[HSE06] CaIn2Te4 [I422], (001) plane strained biaxially by -1.5%: length of lattice vector a = 8.110 angstrom, unit cell dimension c = 7.117 angstrom, ρ_calc = 5.535 g/cm3, mean nearest-neighbour distance = 2.897 angstrom, shortest In–neighbor distance in the first coordination shell = 2.806 angstrom, longest In bond length in the first coordination shell = 2.806 angstrom
[PET-OMAD-S (machine-learned potential)] Be2SSe [I-42d], (100) plane strained biaxially by -2%: cell volume per atom = 15 A^3/atom
[MACE-MPA-0 (machine-learned potential)] In2SnSe [Pmn21]: cell volume per atom = 34 A^3/atom
[r²SCAN+D3(BJ)-ATM+SOC] Si3C2Sn [P3m1]: DOS within ~0.4 eV of EF = 0.108 states/eV per atom
[PBEsol] Re6IrCo [P4/mmm]: heat of formation = 0.0 eV atom⁻¹
[LAK] In2B2Al3As7 [R3m], (0001) plane strained biaxially by -3%: cell volume per atom = 22 A^3/atom
[r2SCAN] NbAlCo [P63/mmc], constrained to the NbRuCo lattice: bulk modulus = 219 GPa
[mBEEF] MoAg [Pmma]: heat of formation = 0.5 eV atom⁻¹
[PET-MAD-S 1.6 (machine-learned potential)] beryllium silicon nitride (BeSiN2) [Pca21]: polycrystalline shear modulus in the Voigt-Reuss-Hill approximation = 161.7 GPa, modulus of elasticity (Hill average) = 371.2 GPa, frequency of the highest optical mode at Γ in the computed cell = 1034 cm-1, relative energy E_rel (reference: Pna21 ordering) = 107.6 meV atom⁻¹, Poisson's ratio (Voigt–Reuss–Hill average) = 0.148, polycrystalline longitudinal sound velocity = 11.11 km/s
[HSE12s] SrNiO3 [Pm-3m] (remark: doubtful): cell volume per atom = 11 A^3/atom
[r2SCAN] Zn3PbTe4 [Pm-3m]: cell volume per atom = 27 A^3/atom
[PBEsol] Cu2ZnGeTe4 [Ama2], +1.5% uniaxial strain along [010]: E_strained − E_unstrained = 1.118 meV atom⁻¹, stress along the uniaxial loading direction (positive for tension) = 0.901 GPa
[PET-MAD-S 1.6+D3(BJ) (machine-learned potential)] Ba3Ti2O7 [Imm2], (010) plane strained biaxially by -2%: cell volume per atom = 14 A^3/atom
[PBEsol] ZnRhTe [F-43m]: elastic modulus C44 = 23.29 GPa, Poisson's ratio (Voigt–Reuss–Hill average) = 0.416, polycrystalline longitudinal sound velocity = 4.157 km/s, speed of sound (shear waves, polycrystal) = 1.578 km/s, elastic-constant Debye temperature TD = 200.2 K
[optB88-vdW] C11b Cr2Al [I4/mmm]: DOS within ~0.2 eV of EF = 0.854 states/eV per atom, Fermi velocity averaged over the Fermi surface = 2.759 10⁵ m/s
[HSE06+D3] carbon dioxide (CO2) [P42/mnm] (remark: doubtful): directionally averaged hole effective mass (harmonic mean) = 2.933 m₀
[PBEsol] CrNi4Au3 [I4/mmm], constrained to the CrPt4Au3 lattice: DOS within ~0.2 eV of EF = 1.369 states/eV per atom, near-EF spin polarization = 42.53 %, largest local spin magnetic moment μ_spin = 3.028 μB, magnetocrystalline anisotropy energy (MAE, easy axis positive) = -0.054 meV atom⁻¹, Ku = -0.556 MJ/m³, orbital moment m_orb of the most strongly magnetic element = 0.007 μB
[OFR2] MoPd7 [I4/mmm], (100) plane strained biaxially by -1.5%: DOS within ~0.2 eV of EF = 0.909 states/eV per atom
[PBEsol+D3(BJ)] C6H9N3S2 [P21], under an applied pressure of 0.5 GPa: theoretical band-gap energy = 1.7 eV
[HSE06] Mg2PbO4 [C2/m]: CBM effective mass = 0.29 m₀
[r2SCAN] Cs2SnCl5Br [I4mm] (remark: doubtful): directionally averaged hole effective mass (harmonic mean) = 1.486 m₀
[LDA] Ga6Al2Se5S3 [P3m1]: directionally averaged hole effective mass (harmonic mean) = 0.346 m₀
[TPSS] Ba2AgAuIn [Imm2] (remark: doubtful: it includes the strain energy of another functional's geometry): relative energy E_rel (reference: Pmmm ordering) = -2.794 meV atom⁻¹
[HSE12s] MnPtCoAl [F-43m]: theoretical band-gap energy = 0.0 eV
[PBEsol] NiCu2Sn4 [R-3m]: cell volume per atom = 19 A^3/atom
[r2SCAN] AuPbBi [P3m1]: theoretical band-gap energy = 0.0 eV
[r2SCAN] Zr4Ni4Si3Ge [Pm]: DOS within ~0.4 eV of EF = 0.427 states/eV per atom
[HSE06] Rb2MgIBr3 [Immm], at 3 GPa: theoretical lowest direct band-gap energy E_dir = 5.123 eV
[r2SCAN] Pd2B [Pnnm], at 4 GPa: cell volume per atom = 12 A^3/atom; vs experimental value: Pd2B (Pnnm) at ambient pressure: volume = 12.47 Å³/atom (diffraction)
[HSE06] LuGaO3 [Pm-3m]: ρ_calc = 9.011 g/cm3, mean nearest-neighbour distance = 2.046 angstrom, length of lattice vector a = 3.778 angstrom, avg. NN distance at the Lu site (12 neighbors) = 2.672 angstrom; vs experimental value: LuGaO3 (phase not stated): density = 8.8 g/cm³
[PBEsol] La8Pt2Se2TeS3 [C2/m], -2.25% biaxial strain in (100), no Poisson relaxation: DOS within ~0.4 eV of EF = 0.593 states/eV per atom, E_strained − E_unstrained = 18.12 meV atom⁻¹, average in-plane stress (tensile positive) = -5.220 GPa
[MACE-MPA-0 (machine-learned potential)] Sr3SiS [Pm-3m]: heat of formation = -0.7 eV atom⁻¹